DFT (PBEsol) gives tetragonal TiNbCu$_{3}$Al$_{3}$ in #99 a V/N of 14.4 Å^3/atom. GFN1-xTB (tight binding) predicts that gray tin (tin) (2 GPa) has a V/N of 33.3 Å^3/atom. As measured, Sn (Fd-3m) at ambient pressure has a volume of 34.19 Å³/atom (diffraction). DFT (r2SCAN) predicts that cubic Pd$_{3}$In in #221 (under biaxial strain of +0.75% in the (111) plane) has a V/N of 16.1 Å^3/atom. PET-OMAD-S (machine-learned potential) predicts that In4NSb3 in R3m has a V/N of 29.3 Å^3/atom. DFT-LDA predicts that rhombohedral KLaTe$_{2}$ in #166 has a V/N of 36.0 Å^3/atom. Measurements on it find a volume of 38.36 Å³/atom (diffraction). DFT (r2SCAN) predicts that hexagonal gallium monoxide in #186 has a V/N of 13.3 Å^3/atom. r2SCAN+D3(BJ) gives 1T-hafnium disulphide a V/N of 22.4 Å^3/atom. PET-OMat-S (machine-learned potential) predicts that rhombohedral Cd$_{3}$MgSe$_{4}$ in #160 has a V/N of 29.1 Å^3/atom. DFT (r2SCAN) predicts that tetragonal Ba$_{2}$ScNaO$_{4}$ in #123 has a V/N of 18.7 Å^3/atom. r2SCAN+D3(BJ)-ATM gives orthorhombic TiAl$_{2}$ in #65 a V/N of 15.5 Å^3/atom. When it is measured, the volume is 16.09 Å³/atom (diffraction). DFT (r2SCAN) gives monoclinic Cd$_{2}$HgS$_{2}$Se in #8 a V/N of 26.7 Å^3/atom. PET-OMat-S (machine-learned potential) predicts that rhombohedral CaMnSi$_{2}$O$_{6}$ in #148 has a V/N of 13.1 Å^3/atom. Experiment gives CaMnSi2O6 (C2/c) a volume of 11.48 Å³/atom (diffraction). PET-MAD-S 1.6 (machine-learned potential) gives Cd3Sb2 in P-3m1 a V/N of 27.4 Å^3/atom. PET-MAD-S 1.6 (machine-learned potential) gives Zn3Al3SbAs2Se3 in Cm a V/N of 23.9 Å^3/atom. DFT-LDA predicts that cubic distrontium germanide in #225 (-1.5% [111] uniaxial strain) has a V/N of 34.6 Å^3/atom. As measured, unstrained Sr2Ge (Pnma) has a volume of 33.67 Å³/atom (diffraction). vdW-DF2 predicts that rhombohedral KLi$_{2}$As in #166 has a V/N of 24.8 Å^3/atom. rev-vdW-DF2 predicts that 3R-molybdenum diselenide (-0.75% [11$\bar{2}$0] uniaxial strain) has a V/N of 20.5 Å^3/atom. hybrid DFT (HSE06) gives WMoSi4 in P4/nmm a V/N of 13.3 Å^3/atom. rVV10 predicts that Cd6SSeTe4 in P3m1 (remark: doubtful) has a V/N of 27.0 Å^3/atom. PET-OMAD-S (machine-learned potential) gives tetragonal Al$_{4}$P$_{2}$AsSb in #82 a V/N of 22.9 Å^3/atom. SevenNet-0 (machine-learned potential) predicts that orthorhombic CoPt$_{2}$Cu in #47 has a V/N of 13.9 Å^3/atom. hybrid DFT (HSE06) predicts that L12 NbRh$_{3}$ (under biaxial strain of +3% in the (110) plane) has a V/N of 14.8 Å^3/atom. Experiment gives unstrained NbRh3 (Pm-3m) a volume of 14.34 Å³/atom (diffraction). SOGGA11 predicts that Ta6W4CuRh in I4/mmm has a V/N of 16.9 Å^3/atom. PET-OMat-S+D3(BJ) (machine-learned potential) gives monoclinic zirconium trisulfide in #11 (-2% [100] uniaxial strain) a V/N of 19.9 Å^3/atom.